DFT results

1. HS$_2$Ti (Cmcm): PET-OMat-S (machine-learned potential) atomic volume 15.3 Å3/atom
2. ilmenite-type MnSnO3 (R-3): PBEsol atomic volume 12.0 Å3/atom; vs measured: volume 12.02 Å³/atom (diffraction)
3. F$_2$FeO$_2$Sb (C2/c): PBEsol atomic volume 13.1 Å3/atom; vs measured: volume 13.15 Å³/atom (293 K, diffraction)
4. Al3GaN4 (Pm-3m), +0.75% biaxial strain in the (001) plane: PBE atomic volume 8.9 Å3/atom